SrBi2O6 (strontium bismuth oxide) (P-31m, no. 162); HSE06@PBE; calculated E_gap 2.81 eV [lab value: optical gap = 2.0 eV (diffuse reflectance)]
lacunar spinel Mo4AlS8 (F-43m, no. 216); AM05; calculated E_gap 0.00 eV
Na2ZnGe (sodium zinc germanide) (Cmcm, no. 63); DFT (PBE); calculated E_gap 0.00 eV
PbZrO3 (P4mm); HSE06@PBE; calculated E_gap 3.17 eV
Al2PAs (R3m), -0.5% biaxial strain in the (0001) plane; GW (G0W0 from PBE); calculated E_gap 2.01 eV
ordered Ti0.5Hf0.5O2 (Cmmm, no. 65), (001) in-plane biaxial strain of -0.8%; hybrid DFT (HSE06); calculated E_gap 3.76 eV [lab value: Ti0.5Hf0.5O2 (orthorhombic, Pbcn): optical gap = 3.42 eV (film, as deposited, indirect allowed transition, XPS Hf:Ti 0.48:0.52, optical absorption)]
Fe-Co-Ni compound Fe3Co2Ni7 (Pmm2, no. 25), (001) in-plane biaxial strain of +3.6%; MS2; calculated E_gap 0.00 eV
Ba2ZrTiO6 (P4/mmm), -0.75% biaxial strain in the (001) plane; optB88-vdW; calculated E_gap 2.22 eV [lab value: unstrained Ba2ZrTiO6 (alloy, Pm-3m): band gap = 3.3 eV (diffuse reflectance)]
ordered W0.75Mo0.25O3 (I4mm, no. 107), (001) in-plane biaxial strain of +0.5%; GLLB-SC; calculated E_gap 1.80 eV
ordered Ge0.25Si0.75 (R3m, no. 160); GW (G0W0 from PBE); calculated E_gap 1.04 eV
MgAl2S2Se2 (I41md); DFT (PBEsol); calculated E_gap 1.73 eV
HfTaSnS6 (hafnium tantalum tin sulfide) (P3m1, no. 156), at 1 GPa; PBE+SOC; calculated E_gap 0.00 eV
SrCdOTe (Cmcm); revPBE+D3(BJ); calculated E_gap 0.36 eV
PbHgSSe (R3m, no. 160), at 1 GPa; DFT-LDA; calculated E_gap 0.00 eV
CuPt-ordered GaP0.5As0.5 (R3m, no. 160); GW (G0W0 from LDA); calculated E_gap 1.18 eV [lab value: GaP0.5As0.5 (alloy, F-43m): band gap = 2.0 eV (300 K)]
Nb-Mo-Ir compound NbMoIr6 (P-6m2, no. 187); DFT (r2SCAN); calculated E_gap 0.00 eV
HfW3C2 (P63/mmc), +2% biaxial strain in the (0001) plane, other dimensions held; DFT-LDA; calculated E_gap 0.00 eV
Co-Ni-Pd compound CoNi2Pd (P2/m, no. 10); DFT (r2SCAN); calculated E_gap 0.00 eV
KLaHfPbO6 (F-43m, no. 216); HSE06@PBE (remark: doubtful); calculated E_gap 5.15 eV
NbN (I41md); hybrid DFT (HSE06); calculated E_gap 0.85 eV [lab value: NbN (Fm-3m): band gap = 0 eV (a metal, no gap)]
trigonal K2GeF6, uniaxial strain ∥ [0001]: +1.5%, transverse dimensions constant; DFT (PBEsol); calculated E_gap 6.00 eV
SnSSe (P2_1/m, no. 11), +1.6% (100) biaxial strain, out-of-plane dimension fixed; B3PW91; calculated E_gap 1.77 eV [lab value: SnSSe (alloy, P-3m1): band gap = 1.59 eV (nanostructure, diffuse reflectance)]
trigonal Se (P3121); hybrid DFT (HSE06); calculated E_gap 1.62 eV [lab value: band gap = 1.74 eV (hexagonal, 300 K, direct)]
AlBNSb (Pmm2, no. 25); r2SCAN+rVV10; calculated E_gap 0.00 eV
Sc4Y3N7 (scandium yttrium nitride) (C2/m, no. 12); hybrid DFT (HSE06); calculated E_gap 1.00 eV
Li2CSe3 (C2/m, no. 12); HSE06@PBE (remark: doubtful: the step to a band edge, which was taken from another method's bands, may not hold here); calculated E_gap 1.04 eV
Cs4MgAs2Cl12 (R-3m, no. 166), (10-10) in-plane biaxial strain of +1%; DFT (r2SCAN); calculated E_gap 3.49 eV
ordered AlP0.5Sb0.5 (P3m1, no. 156), uniaxial strain ∥ [11-20]: -3%, transverse dimensions constant; HSE06@PBE; calculated E_gap 0.83 eV
ZrCoBi (F-43m), -1.5% uniaxial strain along [001], other dimensions held; DFT (PBEsol); calculated E_gap 0.99 eV
AlB3N4 (P3m1, no. 156), (11-20) in-plane biaxial strain of +2%; GW (G0W0 from PBE); calculated E_gap 4.85 eV
Na6SbBi (P-6m2), +2% uniaxial strain along [0001], other dimensions held; PBE0; calculated E_gap 1.12 eV
Mg2Zn2S3Se (Amm2, no. 38), +2% (100) biaxial strain, out-of-plane dimension fixed; HSE06@PBE; calculated E_gap 2.85 eV